First-principles data

- rhombohedral RbScP2O7 (R3m, No. 160): DFT (r2SCAN) cell volume per atom 15.1 A^3/atom
- rock-salt cesium bromide (Fm-3m, No. 225), no spin: DFT (r2SCAN) cell volume per atom 48.9 A^3/atom
- BeIn2O4 (I4/mmm): hybrid DFT (HSE06) cell volume per atom 9.6 A^3/atom
- orthorhombic sodium orthoniobate (Pmn2_1, No. 31): DFT (r2SCAN) cell volume per atom 15.7 A^3/atom [expt.: Na3NbO4 (C2/m): volume 12.16 Å³/atom (20 K, diffraction)]
- Zr2AlN MAX phase: DFT-PBE cell volume per atom 16.5 A^3/atom
- SrCaSnO4 (P21): DFT (r2SCAN) cell volume per atom 14.3 A^3/atom
- tetragonal Cs2AsCl5 (I4mm, No. 107): r2SCAN+rVV10 cell volume per atom 33.2 A^3/atom
- hexagonal CaPb2F6 (P-62m, No. 189): DFT (r2SCAN) cell volume per atom 14.2 A^3/atom
- hexagonal CaCuSi (P6_3/mmc, No. 194): DFT (r2SCAN) cell volume per atom 20.1 A^3/atom
- trigonal Bi2Sb (P-3m1, No. 164): DFT (r2SCAN) cell volume per atom 32.8 A^3/atom
- cubic LiTi2Ga (Fm-3m, No. 225): DFT (r2SCAN) cell volume per atom 15.7 A^3/atom
- tetragonal LaAu2Cd2 (I4/mmm, No. 139): DFT (r2SCAN) cell volume per atom 23.5 A^3/atom
- rhombohedral CaAl2Se4 (R-3m, No. 166): HSE06+D3 cell volume per atom 24.6 A^3/atom
- tetragonal BaZnAsF (P4/nmm, No. 129): DFT (r2SCAN) cell volume per atom 21.4 A^3/atom
- monoclinic La2CrO6 (C2/c, No. 15): DFT (r2SCAN) cell volume per atom 14.2 A^3/atom [expt.: volume 14.26 Å³/atom (diffraction)]
- rhombohedral CuNbO3 (R3c, No. 161): r2SCAN+rVV10 cell volume per atom 11.0 A^3/atom [expt.: CuNbO3 (C2/m): volume 13.54 Å³/atom (diffraction)]